Calculated properties

rutile MnF2 [P42/mnm]
functional: RPBE
mean atomic volume: 14 Å^3/atom
experimental value: volume = 13.10 Å³/atom (diffraction)